First-principles data

InAl5N6 (P3m1) / DFT-LDA / computed smallest direct gap: 1.486 eV
Pt2ZnCdF12 (P-1), biaxial ε_∥ = -3%, (001) plane / HSE06@PBE / computed smallest direct gap: 4.104 eV
TiZrBa2O6 (P4mm), initial space group Cm / DFT (PBEsol) / computed smallest direct gap: 2.405 eV
sodium niobate (R3m), biaxial ε_∥ = -1.5%, (0001) plane / PW91 / computed smallest direct gap: 3.134 eV; vs experiment: unstrained NaNbO3 (Pbcm): smallest direct gap = 4.45 eV (295 K, spectroscopic ellipsometry)
Al2SeS, two-dimensional structure, isotropic in-plane strain of +1.5% / DFT (PBEsol) / computed smallest direct gap: 2.064 eV
Cd2SnMgSe4 (Pmm2) / r²SCAN+rVV10 / computed smallest direct gap: 1.613 eV
La2TiO5 (Pnma), +1% biaxial strain in the (010) plane / r²SCAN0 / computed smallest direct gap: 6.350 eV
β-copper(I) iodide (P-3m1) / GW (G0W0 from PBE) / computed smallest direct gap: 2.627 eV; vs experiment: CuI (F-43m): band gap = 3.12 eV
indium vanadate (I4_1/amd) / DFT-LDA / computed smallest direct gap: 2.455 eV
GeSi5C6 (P3m1), ε_[11-20] = -1.5%, uniaxial / GLLB-SC / computed smallest direct gap: 4.132 eV
titanium dioxide-II, ε_[010] = -3%, uniaxial / hybrid DFT (HSE06) / computed smallest direct gap: 4.059 eV; vs experiment: unstrained TiO2 (anatase, I41/amd): smallest direct gap = 3.5 eV
trirutile lithium hexafluorotitanate, constrained to the Li2MnF6 lattice / DFT (PBE) / computed smallest direct gap: 4.525 eV
Bi3SbSe2Te4, two-dimensional structure, isotropic in-plane strain of +1.5% / RPBE / computed smallest direct gap: 1.166 eV
Mg2Br3I (P3m1), under 2 GPa pressure / r²SCAN+rVV10 / computed smallest direct gap: 3.791 eV
SiGe (P21/m) / DFT (PBEsol) / computed smallest direct gap: 0.542 eV
B3 aluminum arsenide / PBE0@PBE / computed smallest direct gap: 3.459 eV; vs experiment: smallest direct gap = 3.02 eV (at room temperature)